Computed values

crystal, symmetry, system, functional, remark, calculated bandgap energy [eV], measured
barium titanium borate, R-3c, -, HSE06, -, 4.22, -
Ba2AsI, R-3m, -, HSE06, -, 1.88, -
CaBe2P2, P-3m1, -, HSE06, -, 1.38, -
MnGaAlS4, P3m1, -, HSE06, -, 1.87, -
BaMn2Sb2, I4/mmm, -, HSE06, -, 0.78, "band gap 0.41 eV (tetragonal ThCr2Si2-type, four-probe electrical resistivity)"
HgZn3Se3S, Cm, -, HSE06, -, 1.79, -
InGeSbO6, P312, -, HSE06, -, 3.56, -
CaIn2TiO6, R3, -, r²SCAN, -, 1.93, -
KBaNbMoO6, I4122, -, r²SCAN, -, 0.00, -
copper germanate, Pnma, -, r²SCAN+U+rVV10, -, 2.29, "CuGeO3 (orthorhombic chain germanate, Pmma): band gap 3.5 eV (optical absorption)"
FeRuO4, Pnc2, -, HSE06, -, 1.39, -
YMgZnAlSe5, P3m1, -, optB86b-vdW, -, 0.51, -
MgIn, I4_1/a, -, r²SCAN, -, 0.00, -
YCu5S4, C2/m, -, r²SCAN+rVV10, -, 0.64, -
CsFe3W2O11, P321, -, r²SCAN+U, -, 2.47, -
Ti6Fe7Zn5, P-3m1, -, r²SCAN, -, 0.00, -
Ti3Mo2C3N2, R-3m, -, r²SCAN, -, 0.00, -
SrCaCo4P4, P4/mmm, -, r²SCAN, -, 0.00, -
Th5Co9Si11, I-4, -, r²SCAN, -, 0.00, -
K4Sr4PtTi3Ru4O24, P-43m, -, HSE06, -, 1.29, -
Co4Ni4Zn, I4/mmm, -, r²SCAN, -, 0.00, -
SrCoMoN3, Pna2_1, -, r²SCAN, -, 0.00, -
Ca3IrO6, P2_1/c, -, HSE06, -, 1.84, -
RbNaHfTeO6, F-43m, -, r²SCAN+rVV10, -, 3.31, -
VSCl, P21/m, -, r²SCAN+rVV10, -, 0.41, -
MgHfPt2Sb2, I-42d, -, r²SCAN+rVV10, without spin-orbit coupling, 0.05, -
VNiSi2, I4/mmm, -, r²SCAN, -, 0.00, -
Rb2MnBrCl6, C2/m, -, HSE06, -, 2.65, -
BaSn3, R-3m, no spin, r²SCAN, -, 0.00, "BaSn3 (P63/mmc): band gap 0 eV (metallic, no gap)"
Sc2MoN, P-1, -, r²SCAN, -, 0.00, -
InRhTiO5, Cc, -, r²SCAN, -, 1.68, -
MnFe4, Fmmm, -, r²SCAN, -, 0.00, -